DFT results

DFT-r2SCAN run on SnGeO4 (Pmn2_1, #31), (100) face, film thickness 9.3 Å finished: electron affinity = 6.2 eV
HSE06@PBE run on GaP (gallium phosphide), (110) face, film thickness 9.6 Å finished: electron affinity = 4.2 eV; vs observed: electron affinity 3.74 eV ((110) face, photoemission ionisation energy less the band gap)
RPBE run on CaSrBr4 (R-3m, #166), (11-20) face, film thickness 7.8 Å finished: electron affinity = 2.0 eV
DFT-PBEsol run on FeLiRb2F6 (P-3m1, #164), (11-20) face, film thickness 12.1 Å finished: electron affinity = 4.8 eV
revTPSS run on MoWTe4 (Pmma, #51), sheet, 3L finished: electron affinity = 3.9 eV
rev-vdW-DF2 run on Sn2S3Se, sheet finished: electron affinity = 5.6 eV
PBE+D3(BJ) run on Al4AsSb3 (R3m, #160), (11-20) face, film thickness 8.5 Å finished: electron affinity = 4.1 eV
DFT-PBE run on BaS (barium sulfide) (P6_3/mmc, #194), (11-20) face, film thickness 8.7 Å finished: electron affinity = 2.0 eV; vs observed: BaS (cubic, Fm-3m): electron affinity 0.84 eV (800 K)
HSE06@PBE run on 4H-silicon carbide, (10-10) face, 8.0 Å thick hydrogen-passivated film finished: electron affinity = 1.9 eV
DFT-r2SCAN run on SnGeSe2 (Cmc2_1, #36), (110) face, film thickness 4.2 Å finished: electron affinity = 4.2 eV
WC run on alpha-quartz SiO2 (P3221), (10-10) surface, 11.4 Å film finished: electron affinity = 4.8 eV; vs observed: SiO2 (phase not stated): electron affinity 0.9 eV
DFT-PBEsol run on ilmenite NaSbO3 (R-3), (11-20) surface, 8.0 Å film finished: electron affinity = 5.0 eV
vdW-DF-C09 run on Bi4Sb2Te9, sheet finished: electron affinity = 4.4 eV
DFT-HSE06 run on CdO (F-43m), (110) surface, 9.0 Å film finished: electron affinity = 4.9 eV
rev-vdW-DF2 run on Bi2MnTe4 (R-3m, #166), sheet, thickness 1 layer finished: electron affinity = 4.3 eV
SCAN run on GaSb (gallium antimonide), (110) face, film thickness 11.0 Å finished: electron affinity = 4.1 eV; vs observed: electron affinity 4.06 eV (single crystal, (110) face, photoelectric threshold minus gap)
DFT (LDA) run on KGaF4 (potassium tetrafluorogallate) (I-4m2, #119), (100) face, film thickness 7.4 Å finished: electron affinity = 4.1 eV
DFT-HSE06 run on Si3Ge2Sn (Imm2, #44), (100) face, 6.1 Å thick hydrogen-passivated film finished: electron affinity = 3.2 eV
DFT (LDA) run on Ga3As2P (I-4m2), (100) surface, 6.0 Å film finished: electron affinity = 5.1 eV
DFT-r2SCAN run on HfZrO4 (HZO) (Pc, #7), (010) face, film thickness 5.0 Å finished: electron affinity = 3.6 eV
HSE06@PBE run on LiInAsCl (R3m), (11-20) surface, 8.4 Å film finished: electron affinity = 3.3 eV
DFT-PBE run on TiHfMgO5 (C2/m, #12), (100) face, film thickness 10.0 Å finished: electron affinity = 4.8 eV
DFT-PBEsol run on B6P5N, sheet finished: electron affinity = 4.0 eV
DFT-PBE run on SnPbI4, sheet finished: electron affinity = 4.0 eV
DFT (LDA) run on ZrTiO4 (zirconium titanate) (P2/c, #13), (001) face, film thickness 10.3 Å finished: electron affinity = 4.3 eV
DFT (LDA) run on MoWS4 (Cm, #8), sheet, thickness 1 layer finished: electron affinity = 4.2 eV
DFT-PBE run on CaPbH4 (Pmn2_1, #31), (100) face, film thickness 9.0 Å finished: electron affinity = 2.4 eV
DFT-r2SCAN run on Al4PAs3 (Cm, #8), (010) face, film thickness 6.0 Å finished: electron affinity = 4.4 eV
optB86b-vdW run on Bi3Sb3Se4Te5, neutral Se-on-Te antisite (site 5 of 5) in a sheet, 30-atom cell (remark: doubtful) finished: electron affinity = 4.7 eV
DFT-PBEsol run on YScN2 (C2/m), (010) surface, 6.6 Å film finished: electron affinity = 2.2 eV
DFT-PBE run on CdSbS2Br (C2/m, #12), (010) face, film thickness 7.8 Å finished: electron affinity = 4.2 eV
DFT (LDA) run on CdSiO3 (cadmium metasilicate) (C2/m, #12), (100) face, film thickness 20.2 Å finished: electron affinity = 5.5 eV